- wurtzite ZnS [P63mc]: revPBE+D3 volume 19.7 Å³/atom; vs experimental value: volume = 19.81 Å³/atom (diffraction)
- tetragonal Fe₈Co₇Ni [P4/mmm, no. 123], ε_biax = +1% in the (001) plane: vdW-DF-cx net moment 2.23 μB/atom
- orthorhombic MnFe₂Co [Cmmm, no. 65]: DFT-PBEsol density of states within about 0.2 eV of the Fermi level 1.256 states/eV per atom, mean Fermi velocity 2.469 10⁵ m/s, spin polarisation near the Fermi level 7.42 %, largest spin moment on one atom 2.369 μB
- monoclinic Ge₂SbPO [Cm, no. 8], ε_biax = -2.25% in the (100) plane: DFT-PBEsol longest distance from P to its first shell of neighbours 2.369 Å, strain normal to the (100) plane 1.139 %
- trigonal Nb₅Mn₅Si₆ [P31m, no. 157]: PET-OMat-S (machine-learned potential) energy of formation -0.42 eV/atom
- tetragonal Ba₂TiO₄ [I4/mmm, no. 139], using the Ba₂HfO₄ cell parameters: DFT-PBEsol bulk modulus 63 GPa
- HgSnSe2 [R-3m]: DFT (LDA) bulk modulus 67 GPa
- tetragonal Ca₄ZnO₅ [I4/mmm, no. 139], ε_[001] = -1.5%, uniaxial: DFT-PBE volume 13.4 Å³/atom